Calculated properties

Ca2CdSe3 [Cc]; r2SCAN+rVV10; volume: 32.6 Å³/atom
hexagonal Zr2GaO [P63/mmc]; r2SCAN; volume: 15.8 Å³/atom
orthorhombic CaPtSb [Pnma]; r2SCAN; volume: 22.3 Å³/atom
rhombohedral MnGe2Te4 [R-3m]; r2SCAN+rVV10; volume: 27.2 Å³/atom
rhombohedral Sr2NiGa [R3m]; r2SCAN+rVV10; volume: 31.4 Å³/atom
orthorhombic KBiClF3 [Pbca]; r2SCAN; volume: 19.0 Å³/atom
Ruddlesden-Popper BaLa2Fe2O7; r2SCAN; volume: 13.4 Å³/atom
alpha-Na2IrO3; r2SCAN; volume: 11.3 Å³/atom
3R-TaS2; r2SCAN+rVV10; volume: 19.6 Å³/atom [expt.: TaS2 (Fmm2): volume = 35.06 Å³/atom (diffraction)]
hexagonal Ho6CoSb2 [P-62m]; r2SCAN; volume: 26.3 Å³/atom
orthorhombic CaCuGe2 [Cmcm]; r2SCAN; volume: 19.1 Å³/atom
2H-MoSe2 [P63/mmc]; rev-vdW-DF2; volume: 20.5 Å³/atom
monoclinic In8GeSi7O28 [Cm]; B3LYP; volume: 12.4 Å³/atom
orthorhombic PdAu2Se [Cmcm]; r2SCAN; volume: 18.5 Å³/atom
La5PTe4 [I4/mmm]; r2SCAN; volume: 33.0 Å³/atom
rhombohedral TlBi7Ge6O24 [R3]; r2SCANh; volume: 15.1 Å³/atom
orthorhombic YGe2 [Cmcm]; r2SCAN; volume: 21.5 Å³/atom
triclinic RbTlS4 [P1]; r2SCAN+rVV10; volume: 28.4 Å³/atom
cubic Li3Sb; r2SCAN+rVV10; volume: 17.4 Å³/atom [expt.: volume = 17.75 Å³/atom (diffraction)]
triclinic V4O7 [P-1]; r2SCAN; volume: 10.0 Å³/atom [expt.: volume = 9.82 Å³/atom (diffraction)]
tetragonal In4As3Se [I-42m]; r2SCAN+rVV10; volume: 29.5 Å³/atom
Mg5Ag4 [I4/mmm]; r2SCAN; volume: 18.5 Å³/atom
monoclinic Hg3O(AsO4) [P21/c]; r2SCAN; volume: 15.9 Å³/atom
tetragonal TaNb2Si2 [P4/mbm]; r2SCAN; volume: 15.8 Å³/atom